First-principles data

When Ag2CdSSe3Si (Cm) is calculated with LDA, the cell volume per atom is 23.5 Å3/atom.

When AsIn4P2Sb (P3m1) (at 2 GPa) is calculated with CHGNet 0.3.0 (machine-learned potential) (remark: doubtful: it relaxed to a cell whose proportions differ from the given one's by over 8%), the cell volume per atom is 27.9 Å3/atom.

When ordered Mg0.5Zn0.5O (P-4m2) (-4.5% biaxial strain in the (001) plane) is calculated with PET-OMat-S (machine-learned potential), the cell volume per atom is 11.9 Å3/atom.

When Ag2Al2La (I4/mmm) (-0.75% biaxial strain in the (110) plane) is calculated with PBEsol, the cell volume per atom is 20.8 Å3/atom.

When AgSi3Sr (I4mm) is calculated with mBEEF, the cell volume per atom is 19.5 Å3/atom.

We ran HSE06 on AsIn3P2 (C222) and found that its cell volume per atom is 26.6 Å3/atom.

We ran AM05 on GeMg2O8Si2 (C2) and found that its cell volume per atom is 9.6 Å3/atom.

When Bi2EuIO4 (P4/mmm) is calculated with MACE-MPA-0 (machine-learned potential), the cell volume per atom is 19.4 Å3/atom. As measured, it has a volume of 18.52 Å³/atom (diffraction).

We ran PBEsol on As3HgMgPSn2 (P1) and found that its cell volume per atom is 27.0 Å3/atom.

When ScTa3Zr2 (P-62m) is calculated with r2SCAN+SOC, the cell volume per atom is 20.5 Å3/atom.

When wurtzite zinc telluride (+2.4% biaxial strain in the (10-10) plane) is calculated with PET-MAD-S 1.6 (machine-learned potential), the cell volume per atom is 29.4 Å3/atom. In experiments on unstrained ZnTe (P63mc), the volume is 27.59 Å³/atom (diffraction).

When CGe2Sn3 (I-4m2) is calculated with HSE06, the cell volume per atom is 23.9 Å3/atom.

When In2N4ScY (R-3m) is calculated with r²SCAN, the cell volume per atom is 12.8 Å3/atom.

We ran r2SCAN+D3(BJ) on HfTeSe4 (C2/m) and found that its cell volume per atom is 26.7 Å3/atom.

We ran mBEEF on AuLaYZn (F-43m) and found that its cell volume per atom is 24.7 Å3/atom.

When CdLi3Rh2 (Cmmm) is calculated with r2SCAN+D3(BJ), the cell volume per atom is 14.1 Å3/atom.